Computed values

When tetragonal BaPbCl₄ (barium lead chloride) (P4/mmm) is calculated with DFT (LDA), the lowest optical phonon at the zone centre (negative if imaginary) is 50.86 cm⁻¹. When monoclinic PbHgTe₂ (lead mercury telluride) (C2/m) (-2.4% biaxial strain in the (010) plane) is calculated with DFT-PBEsol, the volume is 29.6 Å³ per atom. We ran rev-vdW-DF2 on monoclinic InGa₂Se₃ (indium gallium selenide) (C2/m) and found that its hole mass (harmonic mean over directions) is 0.833 m_e. We ran SCAN+rVV10 on tetragonal Fe₇Sn intermetallic (I4/mmm) and found that its net magnetic moment is 2.20 μB per atom. We ran SevenNet-l3i5 (machine-learned potential) on rhombohedral Ga₂Al₃NAs₄ (R3m) and found that its formation energy is -0.36 eV per atom. When a 2D sheet of ordered NbS₁.₅Te₀.₅ is calculated with DFT-r2SCAN, the lattice constant a is 3.439 Å, the lattice constant b is 5.950 Å, the mean distance to the nearest neighbour is 2.525 Å, the height between the outermost atoms is 3.497 Å, the shortest distance from S to its first shell of neighbours is 2.457 Å and the longest distance from S to its first shell of neighbours is 2.494 Å. When orthorhombic Nb₂RuIrO₈ (niobium ruthenium iridium oxide) (Imm2) is calculated with DFT-r2SCAN, the largest spin moment on one atom is 0.725 μB. When orthorhombic Fe₂PtPd₃Rh₂ intermetallic (Pmmm) is calculated with PET-OMat-S (machine-learned potential), the bulk modulus is 147 GPa. When Mg3CdBeSeTe4 (Cm) is calculated with DFT-r2SCAN, the volume is 30.1 Å³ per atom. When monoclinic HfZr₂VN₄ (hafnium zirconium vanadium nitride) (Cm) is calculated with DFT-PBEsol, the volume is 10.9 Å³ per atom. When tetragonal Pt₅CoAl₄ intermetallic (P4/mmm) is calculated with DFT-r2SCAN, the formation energy is -0.84 eV per atom. We ran DFT-r2SCAN on tetragonal Zr₂CrAg intermetallic (P4/mmm) (+2% biaxial strain in the (001) plane, other dimensions held) and found that its density of states within about 0.2 eV of the Fermi level is 0.966 states/eV per atom, its mean Fermi velocity is 3.105 10⁵ m/s, its energy relative to the unstrained cell is 11.77 meV/atom and its mean in-plane stress, positive in tension is 4.857 GPa. We ran DFT-PBEsol on tetragonal Fe₃Co₄ intermetallic (I4/mmm) and found that its volume is 10.9 Å³ per atom. We ran SevenNet-0 (machine-learned potential) on MgTaAg6 (P4/mmm) (on the lattice of MgTaPd6) and found that its shear modulus (Hill average) is 35.13 GPa, its Young's modulus (Hill average) is 99.41 GPa, its elastic constant C11 is 225.0 GPa, its elastic constant C12 is 195.5 GPa, its elastic constant C13 is 172.2 GPa and its elastic constant C33 is 228.1 GPa. When tetragonal Ba₂AuAg₃Ge₄ (barium gold silver germanide) (P4̄m2) is calculated with PET-OMAD-S (machine-learned potential), the lowest optical phonon at the zone centre (negative if imaginary) is 17.93 cm⁻¹. We ran DFT-PBEsol on monoclinic CuCdGaS₃ (copper cadmium gallium sulfide) (Cm) and found that its volume is 20.2 Å³ per atom. We ran PET-OMat-S (machine-learned potential) on tetragonal AgScTe₂ (silver scandium telluride) (I4̄2d) and found that its volume is 34.6 Å³ per atom. We ran PET-MAD-S 1.6 (machine-learned potential) on Zr3NiO (Cmcm) (+1% uniaxial strain along [100]) and found that its volume is 16.2 Å³ per atom. We ran DFT-PBEsol on a 2D sheet of InSiTe₃ (-1.5% biaxial strain in its plane) and found that its mean electron effective mass is 0.30 electron masses. When P3-type NaVS₂ is calculated with DFT-PBEsol (remark: not the ground state), the volume is 17.6 Å³ per atom. In the lab, NaVS2 (R3m) shows a volume of 16.98 Å³/atom (diffraction). We ran N12 on orthorhombic AgZn₅ intermetallic (Cmmm) (-2.4% biaxial strain in the (001) plane) and found that its density of states within about 0.2 eV of the Fermi level is 0.302 states/eV per atom. When RuNiPtTi (F-43m) is calculated with SOGGA, the density of states within about 0.2 eV of the Fermi level is 1.434 states/eV per atom, the mean Fermi velocity is 1.783 10⁵ m/s, the spin polarisation near the Fermi level is 1.25 % and the largest spin moment on one atom is 0.548 μB. When Mn3Cu3Se8 (R-3m) (spins up-up-down) is calculated with DFT (LDA), the largest spin moment on one atom is 2.249 μB and the energy relative to the parallel start is 37.40 meV per Mn atom. We ran DFT-r2SCAN on orthorhombic Ag₃PSe₄ (Pmn2₁) (+0.8% biaxial strain in the (100) plane) and found that its calculated smallest direct gap is 0.921 eV.